Calculated properties

According to r2SCANh, spinel CdFe2O4 in Fd-3m (remark: in its own antiferromagnetic order) has a total magnetic moment per atom of 0.00 μB per atom.

When WO3 (P21/c) is measured, the smallest direct gap is 3.5 eV (direct optical gap, photoelectrochemical). According to HISS, γ-WO3 (structure from r2SCAN relaxation) has a calculated smallest direct band-gap energy E_g,dir of 3.57 eV.

According to PBE0, NiSO4·H2O in C2/c has an isotropic shear modulus of 35.7 GPa, an isotropic Young's modulus of 90.4 GPa, a ν (polycrystalline) of 0.265, a C11 of 157 GPa, a C12 of 67.5 GPa and a C13 of 35.7 GPa.

Experimentally, WSe2 (P63/mmc) has a band gap of 1.2 eV (2H). According to HSE06 hybrid DFT, 2H-WSe2 in P63/mmc has a calculated VBM–CBM gap of 2.02 eV.

When Bi2Se3 (R-3m) is measured, the volume is 28.38 Å³/atom (diffraction). According to GGA-PBE, rhombohedral Bi2Se3 in R-3m has an average volume per atom of 31.9 Å³/atom.

Experimentally, TlAsS2 (P21/c) has a volume of 25.65 Å³/atom (diffraction). At the r2SCAN meta-GGA level, lorandite (TlAsS2) shows an average volume per atom of 27.1 Å³/atom.

As measured, Bi2Hg3S2Cl8 (C2/m) has an optical gap of 3.26 eV (at an unstated temperature, by optical measurement). According to r2SCAN+rVV10 with independent particles and HSE06's gap, where absorption reaches 1 per μm, Bi2Hg3S2Cl8 in C2/m (geometry from r2SCAN plus rVV10 nonlocal correlation) (remark: by direct transitions alone, 0.08 eV above the indirect gap) has a calculated opt. band gap of 4.12 eV.

According to r2SCAN with spin-orbit coupling, Ba6Al4(B6O13)(B6O14)(BO3)2 in P-1 (on the r2SCAN structure) has a calculated smallest direct band-gap energy E_g,dir of 5.14 eV.